Simulation summary

Crystal	Symmetry	Case	Theory	Remark	Result	experiment
InGa2Al3N6	Cm	neutral In-on-Ga antisite (site 2 of 2), 36-atom cell, from the pure elements	MACE-MPA-0 (machine-learned potential)	-	E_f 1.30 eV	-
monoclinic Hf5CP3N	Cm, no. 8	-	r2SCAN meta-GGA	-	volume 15.7 Å^3/atom	-
monoclinic Cu3Ni2	C2/m, no. 12	-	MACE-MPA-0 (machine-learned potential)	without LO-TO splitting	highest Γ-point phonon frequency 244 cm-1	-
Ba	Im-3m	-	DFT (PBEsol)	-	near-Fermi-level density of states (DOS, window half-width ≈ 0.4 eV) 1.395 states/eV per atom; isotropic shear modulus μ (Hill approximation) 6.34 GPa; Hill-averaged Young's modulus 15.55 GPa; elastic stiffness c11 12.99 GPa; elastic stiffness c12 7.73 GPa; elastic stiffness c44 11.26 GPa	shear modulus 4.86 GPa, Young's modulus 12.8 GPa (A2, 298 K), C11 12.6 GPa (single crystal), C12 8 GPa (single crystal), C44 9.5 GPa (300 K, inelastic neutron scattering)
trigonal SnSi2CGe2	P3m1, no. 156	-	DFT (PBEsol)	without LO-TO splitting	highest Γ-point phonon frequency 716 cm-1	-
rhombohedral ZrMnO3	R3c, no. 161	Ga atom occupying a Mn lattice site, 1 out of 8	DFT (PBE)	-	lattice constant a 5.392 Å; cell length c 14.56 Å; mean dopant-site bond length (CN = 6) 2.075 Å; relative change in volume per atom -0.440 %	-
rhombohedral NiRu	R-3m, no. 166	-	SevenNet-0 (machine-learned potential)	-	E_form 0.17 eV/atom	-
2H-SiC	P6_3mc, no. 186	(10-10) surface plane, 13.3 Å film with H-terminated surfaces	DFT (PBEsol)	-	surface formation energy with respect to the bulk and H2 molecules 0.017 J/m²	-
Te3Se	Im-3m	-	DFT (PBEsol)	doubtful	ΔE_mix vs. Pm-3m Te and Pm-3m Se -6.062 meV/atom	-
orthorhombic MoPtO4	Cmmm, no. 65	neutral Mo-site vacancy, pure-element reservoirs, 24-atom supercell	DFT (PBEsol)	-	E_f 4.18 eV	-
monoclinic LiAsSe2	Cc, no. 9	-	r2SCAN meta-GGA	-	volume 22.7 Å^3/atom	volume 21.74 Å³/atom (100 K, diffraction)
monoclinic ZrNbS2Te2	P2/m, no. 10	freestanding sheet, number of layers: 2	r2SCAN+D3(BJ)	doubtful: the k-mesh, or the interpolation on it, may be too coarse	near-Fermi-level density of states (DOS, window half-width ≈ 0.2 eV) 0.556 states/eV per atom	-